We ran SevenNet-l3i5 (machine-learned potential) on TaBi2PO8 (Cm) and found that its volume is 12.5 Å³/atom.
We ran DFT-LDA on TiTaN2 (P4/mmm) (+1.6% (001) biaxial strain) and found that its volume is 10.1 Å³/atom.
Measurements on unstrained InP (F-43m) find a volume of 25.41 Å³/atom (diffraction). When wurtzite InP (P63mc) (+2% biaxial strain in the (0001) plane) is calculated with WC, the volume is 26.3 Å³/atom.
We ran MACE-MPA-0 (machine-learned potential) on TlGaSeTe (Fmmm) and found that its volume is 30.7 Å³/atom.
When Sn2GeSeTe2 (P-3m1) (-0.8% (0001) biaxial strain) is calculated with BLYP, the volume is 31.7 Å³/atom.
We ran rigid-ion Morse (force field) on Ti2SrBaO6 (R3m) (-2% (0001) biaxial strain) (remark: doubtful) and found that its volume is 12.1 Å³/atom.
We ran CHGNet 0.3.0 (machine-learned potential) on VMnBa2O6 (Pmm2) (-3% (001) biaxial strain) and found that its volume is 13.4 Å³/atom.
We ran MACE-MPA-0 (machine-learned potential) on CuRu (P4/mmm) and found that its volume is 13.0 Å³/atom.